First-principles data

At the HSE06 level, Rb2Ca2SbBi [P4mm] (on the lattice of K2Ca2SbBi) shows a calculated direct gap Eg,dir of 2.038 eV.

At the HSE06 level, Ba2InO3Br [P4/nmm] (-2% biaxial strain in the (001) plane) shows a calculated direct gap Eg,dir of 4.018 eV.

According to r2SCAN, ScVO4 [Cmcm] (on the lattice of AlVO4) has a calculated direct gap Eg,dir of 3.282 eV. As measured, unstrained ScVO4 (I41/amd) has an optical gap of 3.49 eV (77 K, lowest band of the luminescence excitation spectrum).

According to HSE06, Cu2HgSnS4 [I-42m] (-0.8% uniaxial strain along [100]) has a calculated direct gap Eg,dir of 0.823 eV, an elastic strain energy of 0.204 meV per atom and a σ_uniaxial (tensile > 0) of -0.365 GPa. Measurements on unstrained Cu2HgSnS4 (I-42m) find a band gap of 0.83 eV (powder, UV/Vis/NIR diffuse reflectance).

According to RS-DDH, CsKSe [P42/mmc] has a calculated direct gap Eg,dir of 3.465 eV.

At the r2SCAN+D3(BJ)-ATM level, ZnIn2O4 [Cmcm, No. 63] shows a calculated direct gap Eg,dir of 1.482 eV.

At the r2SCAN level, Sn4CdSeTe4 [R3m, No. 160] (on the lattice of Sn4GeSeTe4) (remark: doubtful: the gap is so narrow that the bands may be crossed or inverted) shows a calculated direct gap Eg,dir of 0.346 eV.

According to r2SCANh, TlAsF6 [R-3] (-1.5% biaxial strain in the (11-20) plane) has a calculated direct gap Eg,dir of 6.230 eV.

At the DD-r2SCANH level, WAlO4 [C2/m, No. 12] (+1% biaxial strain in the (001) plane) shows a calculated direct gap Eg,dir of 2.895 eV.

According to HSE06, Pb3PO4F3 [P1, No. 1] has a calculated direct gap Eg,dir of 5.265 eV.

At the revPBE0 level, PbSiO4 [Cmmm] shows a calculated direct gap Eg,dir of 2.438 eV.

At the DD-RSH-CAM level, NaLiZnO2 [P3m1, No. 156] shows a calculated direct gap Eg,dir of 5.095 eV.

According to optB88-vdW, Sn5S2Se2Te [R3m, No. 160] has a calculated direct gap Eg,dir of 0.294 eV.

According to DD-RSH-CAM, AuBr [C2/m, No. 12] (on the lattice of AuI) has a calculated direct gap Eg,dir of 3.099 eV.

At the HSE06 level, Ga2Sb2TeS3Se2 [P1, No. 1] shows a calculated direct gap Eg,dir of 2.146 eV.

At the HSE06 level, RbB3S5 [P1] shows a calculated direct gap Eg,dir of 3.575 eV.